Calculated properties

At the AM05 level, the (010) surface of monoclinic Ga2S3 in Cc (13.1 Å film) shows an EA of 4.1 eV.
At the PBE0@PBE level, a (100) film of Ga2Al3As5 (about 8 Å thick ({110} on the underlying cubic axes)) shows an EA of 3.5 eV.
At the DFT (LDA) level, the (0001) surface plane of geikielite (magnesium titanium trioxide) in R-3 (9.2 Å thin film) shows an EA of 2.5 eV.
According to r2SCAN+D3(BJ), the (010) surface plane of monoclinic KO3Cl (16.8 Å thin film) has an EA of 1.3 eV.
According to HSE06@PBE, the (010) surface plane of Cd3SSeTe in Imm2 (8.9 Å thin film) has an EA of 4.1 eV.
At the PBE+D3 level, the (100) surface of Ga4AlP5 in Imm2 (7.8 Å film) shows an EA of 4.1 eV.
According to DFT (LDA), the (110) surface plane of zinc-blende tin monocarbide (7.1-Å-thick slab passivated with hydrogen) has an EA of 2.5 eV.
According to DFT (LDA), a free-standing 2D crystal of ordered Hf0.5Zr0.5SSe in Cm (2-layer-thick film) (remark: doubtful) has an EA of 5.7 eV.
According to DFT (PBEsol), the (001) surface plane of rock-salt sodium fluoride (11.7 Å thin film) has an EA of 1.0 eV.
According to DFT (LDA), the (10-10) surface plane of hexagonal trisodium antimonide in P6_3/mmc (4.6 Å thin film) has an EA of 2.6 eV. Experimentally, Na3Sb (hexagonal, P63/mmc) has an electron affinity of 2.5 eV (n-type photocathode).
According to DFT (PBE), the (11-20) surface plane of ordered AlP0.5Sb0.5 in R3m (16.6 Å thin film) has an EA of 4.2 eV.
According to PBE+D3(BJ), a free-standing 2D crystal of ReMo2NbS8 in Pm (2-layer-thick film) (remark: doubtful) has an EA of 4.4 eV.
At the HSE06@PBE level, S substituting for Te (site 2 of 6) in a sheet of InBi2SbTe6 (1-in-12 replacement) (remark: doubtful) shows an EA of 4.6 eV.
According to rev-vdW-DF2, a free-standing 2D crystal of ε-gallium monotelluride (1-layer) has an EA of 4.0 eV.
At the DFT (LDA) level, the (0001) surface plane of α-quartz germanium(IV) oxide (9.4 Å thin film) shows an EA of 5.4 eV.
At the HSE06@PBE level, the (110) surface plane of B1 lithium chloride (14.3 Å thin film) shows an EA of 1.3 eV.
According to WC, a free-standing 2D crystal of ordered InSe0.5S0.5 (remark: doubtful) has an EA of 4.6 eV.
At the DFT (PBE) level, the (110) surface plane of zinc-blende cadmium monosulfide in F-43m (6.3 Å thin film) shows an EA of 4.2 eV. Experimentally, CdS (P63mc) has an electron affinity of 4.8 eV (single crystal, photoemission).
According to DFT (PBE), the (100) surface of Ga2AlP3 in Imm2 (7.7 Å film) has an EA of 4.1 eV.
At the PBE+D3(BJ) level, a sheet of HfSSe in P3m1 (3 layers) shows an EA of 5.1 eV.
According to DFT (r2SCAN), the (100) surface plane of ferroelectric orthorhombic hafnium(IV) oxide (10.4 Å thin film) has an EA of 2.8 eV. In the lab, HfO2 (phase not stated) shows an electron affinity of 2.7 eV.
At the PBE+D3(BJ) level, a free-standing 2D crystal of α-platinic oxide in P6_3mc (1-layer) shows an EA of 5.3 eV.
According to r2SCAN+D3(BJ), a free-standing 2D crystal of ordered WS1.5Te0.5 in Pmn2_1 (2-layer-thick film) (remark: doubtful) has an EA of 5.2 eV.
At the hybrid DFT (HSE06) level, the (010) surface of TiO2 in Pnma (7.5 Å film) shows an EA of 4.0 eV. In experiments on TiO2 (phase not stated), the electron affinity is 3.9 eV.
According to DFT (PBEsol), the (11-20) surface plane of Al2O3 (aluminum(III) oxide) in R3m (6.0 Å thin film) has an EA of 2.7 eV. In the lab, Al2O3 (phase not stated) shows an electron affinity of 1 eV.
At the rev-vdW-DF2 level, a free-standing 2D crystal of NiSO in R3m (1-layer) (remark: doubtful) shows an EA of 5.4 eV.
At the HSE06@PBE level, neutral S on the Ge site in a sheet of GeS (germanium(II) sulfide) (supercell of 32 atoms) (remark: doubtful) shows an EA of 3.2 eV.
According to DFT (PBE), the (11-20) surface plane of wurtzite boron nitride (7.6 Å thin film) has an EA of 2.6 eV. In the lab, BN (cubic, F-43m) shows an electron affinity of -0.3 eV.
At the r2SCAN+rVV10 level, a sheet of ZrMo2O8 in P-3m1 (1 layer) shows an EA of 5.5 eV.
According to HSE06@PBE, the (100) surface plane of CdBaSbF in P4/nmm (9.1 Å thin film) has an EA of 2.1 eV.
According to rSCAN, the (110) surface plane of cubic gallium(III) antimonide (13.0 Å thin film) has an EA of 4.1 eV. Experimentally, the (110) surface of GaSb (F-43m) has an electron affinity of 4.06 eV (single crystal, (110) face, photoelectric threshold minus gap).
According to hybrid DFT (HSE06), the (10-10) surface plane of 4H-carborundum in P6_3mc (5.4-Å-thick slab passivated with hydrogen) has an EA of 1.5 eV.